Computed values

formula, space group, case, functional, remark, result, measured
TaMnRhPt, Pmmm, spins parallel, r2SCAN meta-GGA, -, net magnetization 0.70 μB per atom, -
Ca2TaN3, C2/m, -, GGA-PBEsol, -, softest optical mode frequency at q = 0 (negative if unstable) -50.50 1/cm, -
Ag5Au2SnSb, Imm2, -, GGA-PBEsol, -, ΔEf 0.04 eV atom⁻¹, -
ordered MgS0.5Te0.5, Cm, -, WC, doubtful: it includes the strain energy of another functional's geometry, relative energy vs. I-42d ordering 39.69 meV/atom, -
CuAlSiTe4, I-4, -, WC, doubtful, hole effective mass (harmonic mean over directions) 0.342 m_e, -
FeCoPt4Ni4, P4mm, -, r2SCAN meta-GGA, -, DOS within ~0.2 eV of EF 0.840 states/eV per atom; spin polarization near the Fermi level -62.06 %; maximum local spin moment 3.178 μ_B, -
ordered In0.6Al0.4P0.6Sb0.4, Imm2, +0.5% uniaxial strain along [100], r2SCAN meta-GGA, -, lattice constant a 4.264 Å; unit-cell edge length b 4.243 Å; lattice parameter c 29.82 Å; calculated density 4.522 g/cm^3; ⟨dNN⟩ 2.553 Å; shortest Al nearest-neighbour distance 2.436 Å, -
CsRbCdNiF6, F-43m, no spin, r2SCAN meta-GGA, -, computed bandgap energy 0.00 eV, -
CaCu, Pm-3m, -, LDA (VWN), -, DOS within ~0.2 eV of EF 0.764 states/eV per atom; mean magnitude of the group velocity on the Fermi surface 5.926 10⁵ m/s, -
MgLa2Co2, Cmmm, -1.2% uniaxial strain along [001], r2SCAN meta-GGA, -, DOS within ~0.2 eV of EF 0.753 states/eV per atom; spin polarization near the Fermi level -21.51 %; maximum local spin moment 1.347 μ_B, -
In3PAsSb, Pm, -2.4% uniaxial strain along [100], B1WC, -, computed bandgap energy 0.32 eV, -
AsVO4, I4_1/a, -, HSE06 hybrid DFT, -, computed Eg (direct) 2.380 eV; median energy of optical transitions 5.449 eV, -
Hf2ZrCo3, P4/mmm, -, DFT-LDA, doubtful, bulk modulus B 186 GPa, -
Pd4NiAgIn6, I4/mmm, -, AM05, doubtful: it includes the strain energy of another functional's geometry, ΔEf -0.36 eV atom⁻¹, -
BaSnV2O8, P-3m1, -, WC, -, cell volume per atom 16.3 A^3/atom, -
Ru3Ir, Pmm2, -, GGA-PBEsol, -, DOS within ~0.2 eV of EF 0.789 states/eV per atom; mean magnitude of the group velocity on the Fermi surface 5.931 10⁵ m/s, -
ordered Hf0.75Ti0.25Se2, R-3m, -, rSCAN, -, computed bandgap energy 0.30 eV, -
PbMoSe4, P-1, -, PET-OMat-S (machine-learned potential), doubtful: it relaxed to a cell whose proportions differ from the given one's by over 8%, ΔEf -0.34 eV atom⁻¹, -
CoIr3, Pm-3m, -, GGA-PBEsol, -, DOS within ~0.2 eV of EF 1.407 states/eV per atom; mean magnitude of the group velocity on the Fermi surface 4.039 10⁵ m/s, -
BaSrLuFeO6, F-43m, -, PBEsol+U, -, maximum local spin moment 2.680 μ_B, -
CoPtIr2Si4, Pm, -, DFT-LDA, -, DOS within ~0.2 eV of EF 0.262 states/eV per atom, -
Cd4S3, R-3m, -, HSE06 hybrid DFT, -, computed bandgap energy 0.00 eV, -
vacancy-ordered double perovskite rubidium hexachloroplatinate, -, +1% biaxial strain in the (001) plane, GW (G₀W₀@HSE06), -, computed bandgap energy 4.82 eV, -
VPd3, P63/mmc, -, OFR2, -, cell volume per atom 14.2 A^3/atom, VPd3 (I4/mmm): volume = 14.34 Å³/atom (diffraction)
PdSnSe4, C2/m, started as P-1, rVV10, -, cell volume per atom 24.3 A^3/atom, -
Ti2SiN, R-3m, -, rev-vdW-DF2, -, DOS within ~0.2 eV of EF 0.667 states/eV per atom; mean magnitude of the group velocity on the Fermi surface 4.079 10⁵ m/s, -
MgIr2Al2, Pmmn, -, PET-MAD-S 1.6 (machine-learned potential), -, softest optical mode frequency at q = 0 (negative if unstable) 60.74 1/cm, -
HoNi3B2, P6/mmm, -, MACE-MPA-0 (machine-learned potential), not the ground state, modulus of rigidity (Hill average) 105.4 GPa; VRH Young's modulus 268.1 GPa; C11 342.1 GPa; C12 92.24 GPa; C13 141.8 GPa; C33 325.7 GPa, -
Ti5VAlC3, R3m, -, BEEF-vdW, -, DOS within ~0.2 eV of EF 0.627 states/eV per atom; maximum local spin moment 0.083 μ_B, -
MoTiSe4, C2/m, -, HSE06 hybrid DFT, -, computed bandgap energy 0.00 eV, -
Cs2Cu2HfTe4, C222, -, GGA-PBEsol, -, optical absorption threshold at 10 per micron 1.898 eV; R(589 nm) 37.94 %; refractive index at 589 nm 3.816; optical constant k at λ = 589 nm 1.184; refractive index at 193 nm 1.990; optical constant k at λ = 193 nm 1.872, -
YScSb, I4/mmm, -, r2SCAN meta-GGA, -, computed bandgap energy 0.00 eV, -